DFT results

| Formula | Symmetry | System | measured | Method | Remark | Result |
|---|---|---|---|---|---|---|
| BaGaGe | No. 194 | - | - | DFT-PBEsol | - | near-Fermi-level density of states (DOS, window half-width ≈ 0.4 eV) 0.474 states/eV per atom |
| YRu2CP | No. 15 | Sr_{Y}, 1 out of 6 | - | hybrid DFT (HSE06) | - | near-Fermi-level density of states (DOS, window half-width ≈ 0.4 eV) 0.296 states/eV per atom |
| FeCr2Te4 | No. 12 | Sb_{Te} (5-fold site), 1 out of 16 | - | DFT-PBEsol | - | near-Fermi-level density of states (DOS, window half-width ≈ 0.4 eV) 0.667 states/eV per atom; spin polarisation of the electronic states near the Fermi level 21.05 %; total spin magnetic moment of the cell 23.9 μB; largest on-site spin moment 2.929 μB |
| Cs2P2MnSe6 | No. 14 | As_{Se} (site 2 of 3), As doping level: 8.33% | - | mTASK | - | total spin magnetic moment of the cell 9 μB; largest on-site spin moment 4.630 μB |
| InGaSSe | Pmn21 | (100) surface, 5.8 Å film | - | DFT-PBEsol | - | avg. NN distance r_NN 2.368 angstrom; film thickness t from the outermost nuclear positions 4.288 angstrom; min. internuclear distance 2.170 angstrom |
| SrZn3Ga | No. 107 | Vac_{Ga}^{0}, 25-atom cell, μ_i = μ_i(pure element) | - | DFT-PBEsol | - | E_f 1.35 eV |
| Sn2GeSi9 | No. 156 | As_{Ge}, 1 out of 4 | - | OFR2 | - | near-Fermi-level density of states (DOS, window half-width ≈ 0.4 eV) 0.154 states/eV per atom |
| Co3NiB4 | Pm | - | - | DFT (r2SCAN) | - | B_0 312 GPa |
| YCo2Ga2 | I4/mmm | (100) surface, 8.0 Å film | - | HSEsol | - | vacuum work function 4.16 eV |
| (100)-oriented BaRuIrAs2 surface | No. 119 | 6.1 Å thick film | - | hybrid DFT (HSE06) | - | near-Fermi-level density of states (DOS, window half-width ≈ 0.2 eV) 0.334 states/eV per atom |
| Pb6S2SeTe3 | C2/m | neutral Pb-on-S antisite, 36-atom cell, from the pure elements | - | DFT (r2SCAN) | doubtful | E_f 2.52 eV |
| (100)-oriented ZnSb2 surface | No. 96 | 8.9 Å thick film | - | DFT (r2SCAN) | - | electron affinity χ 4.02 eV |
| BaPt4Si4 | I4/m | (100) surface, 8.4 Å film | - | optPBE-vdW | - | vacuum work function 4.36 eV |
| SnGe2Si5 | P-42m | neutral Sn interstitial, 32-atom cell, from the pure elements | - | hybrid DFT (HSE06) | doubtful: it includes the strain energy of another functional's geometry | E_f 4.71 eV |
| YPt2GaSi | P4/nmm | - | - | DFT-PBEsol | - | atomic volume 17.4 Å3/atom |
| In5GaP2As4 | No. 156 | As_{P}^{0} (next to 4 In), 36-atom cell, μ_i = μ_i(pure element) | - | AM05 | doubtful: it includes the strain energy of another functional's geometry | E_f -0.01 eV |
| (100)-oriented LuPb2 surface | No. 139 | 9.6 Å thick film | - | r2SCAN+SOC | - | surface formation energy 0.70 J/m² |
| ordered Sn0.5Ge0.5 | No. 160 | Sb_{Sn} (site 1 of 4), 1 out of 16 | - | DFT (LDA) | - | near-Fermi-level density of states (DOS, window half-width ≈ 0.4 eV) 0.160 states/eV per atom |
| VCoGe | Pnma | - | - | r2SCAN+rVV10 | - | near-Fermi-level density of states (DOS, window half-width ≈ 0.4 eV) 0.763 states/eV per atom |
| Rb2CrCl4 | No. 139 | - | ordered moment = 3.8 μB (K2NiF4 type, for Cr, 4.3 K, neutron scattering) | vdW-DF-cx | - | near-Fermi-level density of states (DOS, window half-width ≈ 0.2 eV) 0.131 states/eV per atom; spin polarisation of the electronic states near the Fermi level 100 %; largest on-site spin moment 3.657 μB |
| (010)-oriented BaZnO2 surface | No. 33 | 7.3 Å thick film | - | hybrid DFT (HSE06) | - | electron affinity χ 1.33 eV |
| CsNaSe | P4/nmm | - | a = 4.99, c = 8.087 Å (diffraction) | DFT (r2SCAN) | - | lattice parameter along the a axis 4.989 angstrom; unit-cell edge length c 8.128 angstrom |
| CsBiNb2O7 | Pmc21 | S substituting for O (site 4 of 4), 7.14% S | - | PBEsol0 | - | calculated width of the largest electronic gap close to E_F 3.189 eV; calculated ε(lowest unoccupied) − ε(highest occupied) 3.189 eV |
| Li3HTeO4 | P21/m | Cu substituting for Li (site 1 of 2), 1 in 12 | - | mBEEF | doubtful: it includes the strain energy of another functional's geometry | energy of substitution 3.58 eV |
| Zr2MnPt9 | No. 123 | C_{i}^{0}, 24-atom host supercell | - | r2SCAN+rVV10 | - | near-Fermi-level density of states (DOS, window half-width ≈ 0.4 eV) 0.328 states/eV per atom; spin polarisation of the electronic states near the Fermi level 5.01 %; total spin magnetic moment of the cell 8.822 μB; largest on-site spin moment 4.366 μB |
| Rh4Co | R-3m | (11-20) surface, 4.0 Å film | - | DFT (r2SCAN) | - | vacuum work function 4.51 eV |
| HfZrMoN3 | P-6m2 | neutral Mo vacancy, 48-atom cell | - | MS-B86bl | - | near-Fermi-level density of states (DOS, window half-width ≈ 0.4 eV) 0.474 states/eV per atom |
| SrPdIn | No. 187 | Vac_{Pd}^{0}, 36-atom host supercell | - | BEEF-vdW | - | near-Fermi-level density of states (DOS, window half-width ≈ 0.4 eV) 0.645 states/eV per atom |
| Sc8CdAg3 | C2/m | - | - | DFT-PBEsol | - | atomic volume 21.4 Å3/atom |
| (10-10)-oriented Sr3PtGa3Ge2 surface | No. 189 | 12.4 Å thick film | - | HSE12s | doubtful: it includes the strain energy of another functional's geometry | surface formation energy 0.77 J/m² |
| Pb3Sn2STe4 | R3m | (11-20) surface, 8.9 Å film | - | DFT-PBEsol | - | electron affinity χ 3.90 eV |
| ordered In0.4Al0.6P0.6Sb0.4 | No. 160 | Cd_{In} (next to 1 P and 3 Sb), 1 out of 8 | - | DFT (LDA) | doubtful: the moment doesn't fit the electron count, so bands are partly filled on this k-mesh | total spin magnetic moment of the cell 0.629 μB; largest on-site spin moment 0.065 μB |